DFT results

Formula, Symmetry, System, Functional, Remark, Result, experiment
SnSi2, Cm, "C dopant on a Sn site (site 1 of 4), doped with 12.5% carbon", PBE0, -, calculated largest eigenvalue gap in the neighborhood of the Fermi level 0.595 eV; calculated HOMO-LUMO gap 0.595 eV, -
In2Al5P7, Cm, "Zn dopant on an Al site (site 5 of 5), substituted fraction x = 1/15", PBE, -, calculated largest eigenvalue gap in the neighborhood of the Fermi level 1.264 eV; calculated HOMO-LUMO gap 0.000 eV, -
PbSnS2, Amm2, "neutral S-on-Pb antisite, 24-atom cell", HSE06, -, calculated largest eigenvalue gap in the neighborhood of the Fermi level 0.465 eV; calculated HOMO-LUMO gap 0.465 eV; net spin magnetic moment per cell 2 Bohr magnetons; highest spin magnetic moment among all atomic sites 0.665 Bohr magnetons, undoped PbSnS2 (Pnma): optical gap 1.05 eV
Cs4PdPtC4, P-3m1, "Co dopant on a Pd site, substituted fraction x = 1/4", HSE06, "doubtful: the step to a band edge, which was taken from another method's bands, may not hold here", calculated largest eigenvalue gap in the neighborhood of the Fermi level 1.185 eV; calculated HOMO-LUMO gap 0.198 eV, -
Si7Ge6Sn, Cm, "neutral H interstitial, 42 atoms/cell", HSE06, -, calculated largest eigenvalue gap in the neighborhood of the Fermi level 0.425 eV; highest spin magnetic moment among all atomic sites 0.023 Bohr magnetons, -
bridgmanite (MgSiO3), Pnma, -, HSE06@PBE, -, calculated largest eigenvalue gap in the neighborhood of the Fermi level 7.832 eV; calculated HOMO-LUMO gap 7.832 eV, "MgSiO3 (enstatite, Pbca): band gap 8.8 eV (300 K, normal-incidence specular reflectance)"
Mo4SSeTe6, Pm, "neutral Te vacancy (site 4 of 6), 24-atom cell", PBE0, -, calculated largest eigenvalue gap in the neighborhood of the Fermi level 1.302 eV; calculated HOMO-LUMO gap 1.302 eV, -
Ge3SiO8, P2/m, "N dopant on an O site (site 3 of 4), doped with 12.5% nitrogen", PBE, -, calculated largest eigenvalue gap in the neighborhood of the Fermi level 0.654 eV, -
zirconium oxide, Ccce, biaxially strained by +1.5% in the (110) plane, WC, -, calculated largest eigenvalue gap in the neighborhood of the Fermi level 3.981 eV; calculated HOMO-LUMO gap 3.981 eV, unstrained ZrO2 (P21/c): band gap 5.5 eV
ZrSi5N8, I-4, "neutral N interstitial, 28 atoms/cell", HSE06@PBE, -, calculated largest eigenvalue gap in the neighborhood of the Fermi level 1.719 eV; calculated HOMO-LUMO gap 1.442 eV; net spin magnetic moment per cell 1 Bohr magnetons; highest spin magnetic moment among all atomic sites 0.151 Bohr magnetons, -
K3TaO8, I-42m, "Sr dopant on a K site (4-fold site), substituted fraction x = 1/6", LDA, -, calculated largest eigenvalue gap in the neighborhood of the Fermi level 1.581 eV; calculated HOMO-LUMO gap 0.000 eV, -
Sb4S3Se3, Pm, "As dopant on a S site (site 5 of 6), substituted fraction x = 1/12", r2SCAN+rVV10, -, calculated largest eigenvalue gap in the neighborhood of the Fermi level 0.814 eV; calculated HOMO-LUMO gap 0.000 eV, "Sb4S3Se3 (alloy, Pnma): band gap 1.33 eV (nanostructure, optical absorption)"
InGa3Al2P6, P-4m2, -, PBEsol, -, calculated largest eigenvalue gap in the neighborhood of the Fermi level 1.292 eV; calculated HOMO-LUMO gap 1.292 eV, -
La2Si3O9, P63/m, "neutral O interstitial, 28-atom cell", HSE06@PBE, -, calculated largest eigenvalue gap in the neighborhood of the Fermi level 6.715 eV; calculated HOMO-LUMO gap 6.715 eV, -
In2GaAlO6, P-6m2, "Cd dopant on an Al site, substituted fraction x = 1/4", WC, "doubtful: a missing or small moment may come from starting with too little spin, or none", calculated largest eigenvalue gap in the neighborhood of the Fermi level 1.504 eV; calculated HOMO-LUMO gap 0.000 eV, -
Al4PAs2Sb, R3m, -, PBEsol, -, calculated largest eigenvalue gap in the neighborhood of the Fermi level 0.370 eV; calculated HOMO-LUMO gap 0.370 eV, -
NbS2Cl2, C2/m, "neutral S-on-Cl antisite, 30-atom cell", HSE06@PBE, -, calculated largest eigenvalue gap in the neighborhood of the Fermi level 0.979 eV; calculated HOMO-LUMO gap 0.814 eV; net spin magnetic moment per cell 0.999 Bohr magnetons; highest spin magnetic moment among all atomic sites 0.322 Bohr magnetons, "undoped NbS2Cl2 (C2/m): band gap 1.89 eV (single crystal, 298 K, indirect, optical absorption)"
cuprite (dicopper oxide), -, -, HSE06, -, calculated largest eigenvalue gap in the neighborhood of the Fermi level 2.119 eV; calculated HOMO-LUMO gap 2.119 eV, band gap 2.0 eV (bulk)
zinc(II) sulfide, Imm2, "P dopant on a S site, 12.5% P doping, +0.75% biaxial strain in the (110) plane", PBEsol, -, calculated largest eigenvalue gap in the neighborhood of the Fermi level 1.653 eV; calculated HOMO-LUMO gap 0.000 eV, undoped ZnS (phase not stated): band gap 3.6 eV (bulk)
SrZrN2, R-3m, "neutral missing Zr atom, 28 atoms/cell", revPBE, "doubtful: the moment doesn't fit the electron count, so bands are partly filled on this k-mesh", calculated largest eigenvalue gap in the neighborhood of the Fermi level 1.010 eV; calculated HOMO-LUMO gap 0.000 eV, -
Ge3Si3N8, R3, "Sb dopant on a Ge site, substituted fraction x = 1/6", r2SCAN, -, calculated largest eigenvalue gap in the neighborhood of the Fermi level 1.409 eV; calculated HOMO-LUMO gap 0.353 eV, -
InGa5As6, P3m1, -, r2SCAN, -, calculated largest eigenvalue gap in the neighborhood of the Fermi level 0.476 eV; calculated HOMO-LUMO gap 0.476 eV, -
InGa5N6, Cm, "C dopant on a N site (site 1 of 6), substituted fraction x = 1/18", HSE06@PBE, doubtful, calculated largest eigenvalue gap in the neighborhood of the Fermi level 0.697 eV, -
Al3As2Sb, P3m1, "neutral missing Sb atom (site 2 of 2), 36 atoms/cell", RPBE+D3, "doubtful: the moment doesn't fit the electron count, so bands are partly filled on this k-mesh", calculated largest eigenvalue gap in the neighborhood of the Fermi level 0.502 eV; calculated HOMO-LUMO gap 0.000 eV, -
WMoS3Te, P3m1, "Se dopant on a S site (site 1 of 3), substituted fraction x = 1/12", HSE06@PBE, -, calculated largest eigenvalue gap in the neighborhood of the Fermi level 0.969 eV; calculated HOMO-LUMO gap 0.969 eV, -
GaAl2InO6, R3, "neutral Ga-on-In antisite defect, 40 atoms/cell", HSE06@PBE, -, calculated largest eigenvalue gap in the neighborhood of the Fermi level 4.961 eV; calculated HOMO-LUMO gap 4.961 eV, -
GaAlN2, Pmc21, "Mg substituting for Al, 1 in 8", PBE, "doubtful: the moment doesn't fit the electron count, so bands are partly filled on this k-mesh", calculated largest eigenvalue gap in the neighborhood of the Fermi level 2.710 eV; calculated HOMO-LUMO gap 0.000 eV, -
GeBi2Te4, R-3m, "Sn substituting for Bi, 1 in 8", LDA, -, calculated largest eigenvalue gap in the neighborhood of the Fermi level 0.378 eV; calculated HOMO-LUMO gap 0.000 eV, undoped GeBi2Te4 (R-3m): band gap 0.23 eV
Ga4Al3As7, Cm, "Pb dopant on a Ga site (site 3 of 4), substituted fraction x = 1/12", PBEsol, -, calculated largest eigenvalue gap in the neighborhood of the Fermi level 0.413 eV; calculated HOMO-LUMO gap 0.000 eV, -
GeSSe, -, "sheet, biaxial strain ε∥ = -1%", HSE06, -, calculated largest eigenvalue gap in the neighborhood of the Fermi level 0.501 eV; calculated HOMO-LUMO gap 0.501 eV, -
MgZn4O5, R3m, "Al dopant on a Zn site (site 1 of 4), doped with 6.25% aluminum", PBE+D4, -, calculated largest eigenvalue gap in the neighborhood of the Fermi level 0.884 eV; calculated HOMO-LUMO gap 0.000 eV, "Mg0.2Zn0.8O (wurtzite, P63mc): band gap 3.58 eV (film, 300 K, UV-Vis transmittance and reflectance)"
Ga2Al2PAs3, P1, "neutral As-on-P antisite defect, 32 atoms/cell", HSE06@PBE, -, calculated largest eigenvalue gap in the neighborhood of the Fermi level 1.882 eV; calculated HOMO-LUMO gap 1.882 eV, -